Calculated properties

Compound & Symmetry & Case & Functional & Result & experiment \\
\hline
rhombohedral Ni$_3$SeO$_6$ & #146 & - & DFT-PBEsol & density 6.079 g/cm³; mean distance to the nearest neighbour 1.924 Å; lattice constant a 4.951 Å; lattice constant c 13.55 Å; mean distance from the Se site to its 6 nearest neighbours 1.927 Å & - \\
monoclinic Pb$_2$ZrSnO$_6$ & #8 & - & DFT-r2SCAN & density 8.398 g/cm³; mean distance to the nearest neighbour 2.108 Å; lattice constant a 8.300 Å; lattice constant b 8.228 Å; lattice constant c 4.172 Å; β of the conventional cell 90.84 ° & - \\
NaCl-type strontium sulphide & - & +1% axial strain in the [001] direction & DFT-r2SCAN & density 3.576 g/cm³; mean distance to the nearest neighbour 3.017 Å; shortest distance from S to its first shell of neighbours 3.017 Å; longest distance from S to its first shell of neighbours 3.052 Å; mean transverse strain -0.136 % & unstrained SrS (Fm-3m): density 3.643 g/cm³ \\
orthorhombic germanium monosulfide & - & - & rVV10 & density 3.925 g/cm³; mean distance to the nearest neighbour 2.486 Å; lattice constant a 10.78 Å; lattice constant b 3.724 Å; lattice constant c 4.413 Å; mean distance from the S site to its 3 nearest neighbours 2.488 Å & density 4.2 g/cm³ (orthorhombic, B16 type), a = 10.47, b = 3.64, c = 4.3 Å (295 K, on the paper's own axes) \\
AlIn3N4 & Pmm2 & - & PBE+D3(BJ) & density 6.243 g/cm³; mean distance to the nearest neighbour 1.988 Å; lattice constant a 3.480 Å; lattice constant b 5.287 Å; lattice constant c 6.179 Å; mean distance from the In site to its 3 nearest neighbours 2.077 Å & - \\
L12 LaSn3 & Pm-3m & - & DFT-PBEsol & density 7.766 g/cm³; mean distance to the nearest neighbour 3.345 Å; lattice constant a 4.730 Å; mean distance from the La site to its 12 nearest neighbours 3.345 Å & a = 4.778 Å (polycrystal, powder X-ray diffraction) \\
Nb2SSeTe2 & P3m1 & - & rev-vdW-DF2 & density 6.537 g/cm³; mean distance to the nearest neighbour 2.668 Å; lattice constant a 3.491 Å; lattice constant c 13.29 Å; mean distance from the Nb site to its 6 nearest neighbours 2.679 Å & - \\
In & Im-3m & - & DFT-PBEsol & density 7.401 g/cm³; mean distance to the nearest neighbour 3.223 Å; lattice constant a 3.721 Å; mean distance from the In site to its 8 nearest neighbours 3.223 Å & In (distorted ccp, I4/mmm): density 7.31 g/cm³ \\
cubic MgZnAl$_4$O$_8$ & #216 & +0.75% (001) biaxial strain & DFT-PBE & density 3.937 g/cm³; mean distance to the nearest neighbour 1.935 Å; shortest distance from O to its first shell of neighbours 1.926 Å; longest distance from O to its first shell of neighbours 1.978 Å; strain normal to the (001) plane -0.819 % & - \\
monoclinic ZrGe$_2$SiO$_8$ & #12 & - & DFT-PBEsol & density 5.564 g/cm³; mean distance to the nearest neighbour 1.849 Å; lattice constant a 8.776 Å; lattice constant b 5.952 Å; lattice constant c 4.488 Å; β of the conventional cell 91.97 ° & - \\
GeSi7C4 & P3m1 & - & rev-vdW-DF2 & density 3.379 g/cm³; mean distance to the nearest neighbour 1.977 Å; lattice constant a 3.218 Å; lattice constant c 17.38 Å; mean distance from the Ge site to its first shell of neighbours 2.328 Å & - \\
monoclinic niobia & #10 & - & DFT-r2SCAN & density 4.566 g/cm³; mean distance to the nearest neighbour 1.922 Å; lattice constant a 3.835 Å; lattice constant b 3.852 Å; lattice constant c 6.780 Å; β of the conventional cell 105.1 ° & density 4.55 g/cm³ (H-Nb2O5), a = 21.08, b = 3.83, c = 19.33 Å (298 K, powder X-ray diffraction, on the paper's own axes) \\
monoclinic Al$_2$AsSb & #8 & Cm-ordered, unlike-pair fraction 44% & DFT-PBE & density 3.893 g/cm³; mean distance to the nearest neighbour 2.549 Å; lattice constant a 21.97 Å; lattice constant b 4.230 Å; lattice constant c 7.319 Å; β of the conventional cell 109.4 ° & - \\
YSc2AlN4 & C2/m & - & DFT-PBEsol & density 4.775 g/cm³; mean distance to the nearest neighbour 2.191 Å; lattice constant a 10.52 Å; lattice constant b 3.171 Å; lattice constant c 5.532 Å; β of the conventional cell 99.44 ° & - \\
tetragonal barium copper sulfur fluoride & #129 & - & DFT (LDA) & density 5.936 g/cm³; mean distance to the nearest neighbour 2.462 Å; lattice constant a 3.987 Å; lattice constant c 8.867 Å; mean distance from the S site to its 4 nearest neighbours 2.369 Å & a = 4.123, c = 9.033 Å \\
monoclinic Li$_2$AgAl$_3$O$_6$ & #12 & - & DFT-PBE & density 4.360 g/cm³; mean distance to the nearest neighbour 2.002 Å; lattice constant a 10.66 Å; lattice constant b 2.874 Å; lattice constant c 8.522 Å; β of the conventional cell 119.3 ° & - \\